Calculated properties

Crystal, Space group, Functional, Remark, Result, observed
RbLu2F7, Cmmm, DFT (r2SCAN), -, formation energy from the elements -4.10 eV/atom, -
PdSe2, P2_1/c, r2SCAN+rVV10, -, cell volume per atom 21.9 A^3/atom, PdSe2 (Pbca): volume 21.20 Å³/atom (diffraction)
ReTe2, F-43m, r2SCAN+rVV10, -, cell volume per atom 24.7 A^3/atom, -
TlNdS2, R-3m, r2SCAN+rVV10, 4f moments left out, total magnetic moment per atom 0.00 Bohr magnetons per atom, -
cubic RbGeBr3, -, DFT (r2SCAN), -, total magnetic moment per atom 0.00 Bohr magnetons per atom, -
Na2LiP, Cmcm, r2SCAN+rVV10, -, cell volume per atom 20.8 A^3/atom, -
K2BrClF2, Cmcm, r2SCAN+rVV10, -, cell volume per atom 30.0 A^3/atom, -
Mn2Cr2Te5, R-3m, r2SCAN+rVV10, -, cell volume per atom 24.9 A^3/atom, -
HfN, P6_3/mmc, DFT (r2SCAN), -, formation energy from the elements -1.77 eV/atom, "HfN (cubic, Fm-3m): formation enthalpy -88.24 kcal/mol"
LiCa2ScSe4, Cmmm, hybrid DFT (HSE06), -, computed bandgap energy 2.42 eV, -
CaLaIn2, I4/mmm, DFT-PBE, -, formation energy from the elements -0.51 eV/atom, -
TlPb2Ta3O10, Pmm2, DFT (r2SCAN), -, total magnetic moment per atom 0.00 Bohr magnetons per atom, -